DFT results

Within PBEsol, LiSnTeSe [R3m, #160] is found to have a DOS near EF (about ±0.4 eV) of 0.349 states/eV per atom.
hcp In [P63/mmc] was studied in WC, where its DOS near EF (about ±0.4 eV) equals 0.476 states/eV per atom.
Within PBEsol, a 2D sheet of ZrSnSe3S is found to have a DOS near EF (about ±0.4 eV) of 0.182 states/eV per atom.
Within PBEsol, TaV2C3 [P-62c] is found to have a DOS near EF (about ±0.4 eV) of 0.763 states/eV per atom, a spin polarization P close to the Fermi level of -0.24 % and a maximum local spin moment of 0.632 μ_B.
Vac_Si^{0} (site 3 of 4) in TiTaSi4 [Amm2, #38] (periodic cell with 30 atoms) was studied in r²SCAN+rVV10, where its DOS near EF (about ±0.4 eV) equals 0.297 states/eV per atom.
N_C (site 2 of 2) in Si2CGe [P3m1, #156] (1 out of 8) was studied in LDA, where its DOS near EF (about ±0.4 eV) equals 0.167 states/eV per atom.
Ca6SiGeN2 [Fm-3m, #225] was studied in PBEsol, where its DOS near EF (about ±0.4 eV) equals 0.688 states/eV per atom, its Voigt–Reuss–Hill shear modulus equals 41.33 GPa, its E_Hill equals 101.2 GPa, its mixing energy relative to Ca3GeN and Ca3SiN in the Pm-3m structure equals 0.076 meV atom⁻¹, its ν (Hill average) equals 0.225 and its vL (polycrystal) equals 6.375 km/s.
Within r2SCAN, Co_Ni in MgCu2-type ScNi2 (1 out of 16) is found to have a DOS near EF (about ±0.4 eV) of 0.820 states/eV per atom.
Within PBEsol, Ga3AlN3As [P3m1, #156] is found to have a DOS near EF (about ±0.4 eV) of 0.132 states/eV per atom.
PtPdNi2Si4 [Pm] was studied in BLYP, where its DOS near EF (about ±0.4 eV) equals 0.301 states/eV per atom.
Within r2SCAN, Ti_Zr in ZrTaSi2 [R-3m, #166] (1 out of 7) is found to have a DOS near EF (about ±0.4 eV) of 0.486 states/eV per atom.
Within PBE, LaAl2Ge2 [P-3m1, #164] is found to have a DOS near EF (about ±0.4 eV) of 0.374 states/eV per atom.
Bi substituting for S in NbMoSe2S2 [P-6m2] (12.5% Bi) was studied in PBE+D3(BJ), where its DOS near EF (about ±0.4 eV) equals 0.503 states/eV per atom.
Within LDA, Cu_Ni in NiSi2 [Fm-3m, #225] (1 out of 8) is found to have a DOS near EF (about ±0.4 eV) of 0.299 states/eV per atom.
Within PBEsol, Na_Ti in TiAl3 [C2/m, #12] (1 out of 8) is found to have a DOS near EF (about ±0.4 eV) of 0.355 states/eV per atom.
Ni3Ti-type HfPd3 was studied in r2SCAN, where its DOS near EF (about ±0.4 eV) equals 0.149 states/eV per atom.
Within PBEsol, Mo_V^{0} in VMoN2 [P-3m1, #164] (periodic cell with 36 atoms) is found to have a DOS near EF (about ±0.4 eV) of 0.460 states/eV per atom.
Vac_Sn^{0} in Zr6AlSn [Pm-3, #200] (periodic cell with 32 atoms) was studied in r2SCAN, where its DOS near EF (about ±0.4 eV) equals 1.153 states/eV per atom.
Ca2Pb3Sb3 [P-4m2] was studied in LDA, where its DOS near EF (about ±0.4 eV) equals 0.574 states/eV per atom.
Within PBE, FeB [Cmcm] is found to have a DOS near EF (about ±0.4 eV) of 0.759 states/eV per atom, a spin polarization P close to the Fermi level of -49.30 % and a maximum local spin moment of 1.229 μ_B. When FeB (Pnma) is measured, the ordered moment is 1.1 μB (for Fe, 4 K, magnetisation).
Sb_Te (site 2 of 4) in β-MoTe2 (doped with 6.25% antimony) was studied in LDA, where its DOS near EF (about ±0.4 eV) equals 0.372 states/eV per atom.
Within PBE, YZn5 [P6/mmm, #191] is found to have a DOS near EF (about ±0.4 eV) of 0.342 states/eV per atom.
Within r2SCAN, β-Pd2As is found to have a DOS near EF (about ±0.4 eV) of 0.496 states/eV per atom.
Ti7C3N4 [R3m, #160] was studied in r2SCAN, where its DOS near EF (about ±0.4 eV) equals 0.310 states/eV per atom.